With PET-MAD-S 1.6+D3(BJ) (machine-learned potential), we obtain for Mg2GeSiN4 [Pc] a Hill-averaged shear modulus G_H of 100.9 GPa and a Young's modulus E in the Hill approximation of 252.3 GPa.

Calculations on HfZr5C2N4 [Pm] with PET-OMat-S (machine-learned potential) yield a Hill-averaged shear modulus G_H of 146.5 GPa, a Young's modulus E in the Hill approximation of 363.3 GPa, a highest Gamma-point phonon wavenumber of the calculated cell of 592.9 cm^-1, a ΔH_mix relative to Hf3CN2 (P21/m) and Zr3CN2 (P21/m) of -1.058 meV per atom, a ν_VRH of 0.240 and a longitudinal sound velocity v_l (polycrystalline) of 7.320 km/s.

With DFT-PBE, we obtain for YLuO3 [R3c] a Hill-averaged shear modulus G_H of 69.26 GPa, a Young's modulus E in the Hill approximation of 179.5 GPa, a single-crystal elastic constant C11 of 269.9 GPa, a single-crystal elastic constant C12 of 129.4 GPa, a single-crystal elastic constant C13 of 91.72 GPa and a single-crystal elastic constant C33 of 187.5 GPa.

Calculations on Pb4SnSe5 [I4/mmm] with SevenNet-l3i5 (machine-learned potential) yield a Hill-averaged shear modulus G_H of 21.38 GPa, a Young's modulus E in the Hill approximation of 55.50 GPa, a single-crystal elastic constant C11 of 73.14 GPa, a single-crystal elastic constant C12 of 47.45 GPa, a single-crystal elastic constant C13 of 16.64 GPa and a single-crystal elastic constant C33 of 103.7 GPa.

Calculations on MgGeO3 [Cm] with MACE-MPA-0+D3(BJ) (machine-learned potential) yield a Hill-averaged shear modulus G_H of 55.65 GPa, a Young's modulus E in the Hill approximation of 144.6 GPa and a ν_VRH of 0.299.

Calculations on MgZnO2 [P3m1] with SevenNet-0 (machine-learned potential) yield a Hill-averaged shear modulus G_H of 44.01 GPa, a Young's modulus E in the Hill approximation of 118.0 GPa, a single-crystal elastic constant C11 of 187.6 GPa, a single-crystal elastic constant C12 of 102.7 GPa, a single-crystal elastic constant C13 of 88.56 GPa and a single-crystal elastic constant C33 of 180.4 GPa.

With DFT-PBEsol, we obtain for Ba2Cl3F [Pmc21] a Hill-averaged shear modulus G_H of 10.74 GPa, a Young's modulus E in the Hill approximation of 29.32 GPa, a highest Gamma-point phonon wavenumber of the calculated cell of 226.9 cm^-1, a ΔH_mix relative to BaF2 (Pnma) and BaCl2 (Pnma) of 8.950 meV per atom, a ν_VRH of 0.365 and a longitudinal sound velocity v_l (polycrystalline) of 3.398 km/s.

Calculations on CaAg [R-3m] with PET-OMat-S (machine-learned potential) yield a Hill-averaged shear modulus G_H of 14.02 GPa, a Young's modulus E in the Hill approximation of 37.25 GPa, a single-crystal elastic constant C11 of 49.64 GPa, a single-crystal elastic constant C12 of 29.59 GPa, a single-crystal elastic constant C44 of 17.54 GPa and a ν_VRH of 0.329.

With PET-OMat-S (machine-learned potential), we obtain for GaAlAsBi [R3m] a Hill-averaged shear modulus G_H of 25.51 GPa, a Young's modulus E in the Hill approximation of 64.32 GPa, a single-crystal elastic constant C11 of 79.68 GPa, a single-crystal elastic constant C12 of 27.05 GPa, a single-crystal elastic constant C13 of 24.54 GPa and a single-crystal elastic constant C33 of 91.52 GPa.

Calculations on Zn4Te3Se [P-43m] with Stillinger-Weber (force field) yield a Hill-averaged shear modulus G_H of 25.77 GPa, a Young's modulus E in the Hill approximation of 68.20 GPa, a highest Gamma-point phonon wavenumber of the calculated cell of 301.7 cm^-1 and a ΔH_mix relative to ZnSe (F-43m) and ZnTe (F-43m) of 10.24 meV per atom.

With MACE-MPA-0 (machine-learned potential), we obtain for Ga2Sc2P3N [I4/mmm] a Hill-averaged shear modulus G_H of 49.01 GPa, a Young's modulus E in the Hill approximation of 126.3 GPa and a highest Gamma-point phonon wavenumber of the calculated cell of 451.9 cm^-1.

With PET-MAD-S 1.6 (machine-learned potential), we obtain for Nb4AsN3 [C2] a Hill-averaged shear modulus G_H of 138.9 GPa, a Young's modulus E in the Hill approximation of 350.4 GPa, a highest Gamma-point phonon wavenumber of the calculated cell of 515.3 cm^-1, a ΔH_mix relative to NbN (I41md) and NbAs (I41md) of 387.1 meV per atom, a ν_VRH of 0.261 and a longitudinal sound velocity v_l (polycrystalline) of 7.329 km/s.

Calculations on YInAlGaO6 [R3] with MACE-MPA-0 (machine-learned potential) yield a Hill-averaged shear modulus G_H of 75.75 GPa, a Young's modulus E in the Hill approximation of 193.1 GPa, a single-crystal elastic constant C11 of 306.6 GPa, a single-crystal elastic constant C12 of 140.9 GPa, a single-crystal elastic constant C13 of 74.23 GPa and a single-crystal elastic constant C33 of 172.2 GPa.

Calculations on BiSbSeTe2 [Cm] with PET-MAD-S 1.6 (machine-learned potential) yield a Hill-averaged shear modulus G_H of 13.67 GPa, a Young's modulus E in the Hill approximation of 34.01 GPa, a ν_VRH of 0.244, a longitudinal sound velocity v_l (polycrystalline) of 2.456 km/s, a transverse sound velocity v_t of the polycrystalline aggregate of 1.430 km/s and a θ_D from elastic constants of 147.2 K.

Calculations on TlGaTe2 [I4/mcm] with DFT-PBEsol yield a Hill-averaged shear modulus G_H of 16.55 GPa, a Young's modulus E in the Hill approximation of 41.72 GPa, a single-crystal elastic constant C11 of 43.02 GPa, a single-crystal elastic constant C12 of 19.43 GPa, a single-crystal elastic constant C13 of 17.84 GPa and a single-crystal elastic constant C33 of 70.18 GPa.

Calculations on CrTaO4 [Cmmm] with PET-OMat-S (machine-learned potential) yield a Hill-averaged shear modulus G_H of 89.96 GPa and a Young's modulus E in the Hill approximation of 235.4 GPa. Measurements on CrTaO4 (alloy, P42/mnm) find a shear modulus of 107 GPa and a Young's modulus of 268 GPa.

With DFT-PBE, we obtain for YSc2N3 [P-3m1] (remark: doubtful) a Hill-averaged shear modulus G_H of 135.6 GPa, a Young's modulus E in the Hill approximation of 325.4 GPa, a single-crystal elastic constant C11 of 361.7 GPa, a single-crystal elastic constant C12 of 93.11 GPa, a single-crystal elastic constant C13 of 84.85 GPa and a single-crystal elastic constant C33 of 379.3 GPa.

Calculations on MgCdSn2O6 [R3] with MACE-MPA-0 (machine-learned potential) yield a Hill-averaged shear modulus G_H of 56.49 GPa, a Young's modulus E in the Hill approximation of 148.6 GPa, a highest Gamma-point phonon wavenumber of the calculated cell of 601.3 cm^-1, a ΔH_mix relative to CdSnO3 (R-3) and MgSnO3 (R-3) of 5.575 meV per atom, a ν_VRH of 0.316 and a longitudinal sound velocity v_l (polycrystalline) of 5.794 km/s.

With SevenNet-l3i5+D3(BJ) (machine-learned potential), we obtain for In2GaAlSb4 [Cm] a Hill-averaged shear modulus G_H of 14.55 GPa, a Young's modulus E in the Hill approximation of 39.31 GPa, a highest Gamma-point phonon wavenumber of the calculated cell of 290.4 cm^-1, a ΔH_mix relative to Ga3AlSb4 (Cm) and In3AlSb4 (Cm) of -0.173 meV per atom, a ν_VRH of 0.351 and an estimated Vickers hardness (empirical correlation) of 2.197 GPa.

Calculations on HfTiCSi [Pmc21] with PET-MAD-S 1.6 (machine-learned potential) yield a Hill-averaged shear modulus G_H of 116.3 GPa, a Young's modulus E in the Hill approximation of 287.6 GPa, a ν_VRH of 0.236, a longitudinal sound velocity v_l (polycrystalline) of 6.307 km/s, a transverse sound velocity v_t of the polycrystalline aggregate of 3.708 km/s and a θ_D from elastic constants of 519.4 K.

Calculations on Pb6TeS2Se3 [Cm] with PET-OMAD-S (machine-learned potential) yield a Hill-averaged shear modulus G_H of 19.86 GPa, a Young's modulus E in the Hill approximation of 50.82 GPa, a highest Gamma-point phonon wavenumber of the calculated cell of 177.6 cm^-1, a ΔH_mix relative to Pb2SSe (Cm) and Pb2TeSe (Cm) of 4.684 meV per atom, a ν_VRH of 0.280 and a longitudinal sound velocity v_l (polycrystalline) of 2.840 km/s.

Calculations on Si5Ge3Sn2 [R3m] with PET-OMAD-S (machine-learned potential) yield a Hill-averaged shear modulus G_H of 35.10 GPa, a Young's modulus E in the Hill approximation of 89.58 GPa, a single-crystal elastic constant C11 of 118.4 GPa, a single-crystal elastic constant C12 of 42.60 GPa, a single-crystal elastic constant C13 of 36.65 GPa and a single-crystal elastic constant C33 of 131.6 GPa.

With PET-MAD-S 1.6 (machine-learned potential), we obtain for Be4Zn6Se3STe6 [Pm] a Hill-averaged shear modulus G_H of 27.23 GPa, a Young's modulus E in the Hill approximation of 70.13 GPa, a highest Gamma-point phonon wavenumber of the calculated cell of 550.6 cm^-1, a ν_VRH of 0.288, a longitudinal sound velocity v_l (polycrystalline) of 4.209 km/s and a transverse sound velocity v_t of the polycrystalline aggregate of 2.298 km/s.

With MACE-MPA-0 (machine-learned potential), we obtain for Sn2GeSiO8 [Imm2] a Hill-averaged shear modulus G_H of 94.01 GPa and a Young's modulus E in the Hill approximation of 242.3 GPa.